Computed values

Within r2SCAN meta-GGA, TaNbMn in Imma (spins alternating (100) planes) (remark: doubtful: it includes the strain energy of another functional's geometry) is found to have an energy difference ΔE with respect to the ferromagnetically initialised state of 110.3 meV per Mn atom.

SnPtS$_{4}$ in Pma2 was studied in HSE06 hybrid DFT, where its computed band-gap energy equals 2.41 eV.

Within PET-MAD-S 1.6+D3(BJ) (machine-learned potential), AlSF in P$\bar{1}$ is found to have an average volume per atom of 16.9 Å³/atom.

C12H14MnN4O14 in P-1 (at 0.5 GPa) was studied in rVV10, where its lowest optical phonon frequency at Γ (imaginary shown as negative) equals 58.69 cm-1.

In the lab, Li2In2SiS6 (Cc) shows a band gap of 3.61 eV (powder). Li2In2SiS6 in Cc was studied in RS-DDH, where its computed smallest valence-to-conduction band gap at the same k-point equals 3.789 eV.

Within WC, CuInSnSe$_{4}$ in Imma is found to have a density of electronic states g(E) within roughly 0.4 eV on either side of the Fermi level of 0.300 states/eV per atom.

Within HSE06 hybrid DFT, ZnGa2SiO6 in P-6m2 is found to have a computed smallest valence-to-conduction band gap at the same k-point of 0.311 eV.

Zr$_{3}$Sb$_{4}$ in I4/mmm was studied in r2SCAN meta-GGA, where its average volume per atom equals 23.8 Å³/atom.

Sn$_{4}$SiCGe$_{4}$ in P1 (+0.5% biaxial strain in the (001) plane) was studied in DFT (PBEsol), where its average volume per atom equals 23.9 Å³/atom.

Within mTASK, BeMg$_{3}$S$_{4}$ in I$\bar{4}$2m (on the lattice of BeCd3S4) is found to have a m$_{h}$* (harmonic average over directions) of 0.840 m_e.

Ti$_{3}$Sn$_{2}$N$_{5}$ in C2/m was studied in DFT (PBEsol), where its computed band-gap energy equals 0.00 eV.

Within HSE12, La$_{2}$Zr$_{2}$O$_{7}$ pyrochlore is found to have a computed smallest valence-to-conduction band gap at the same k-point of 6.162 eV.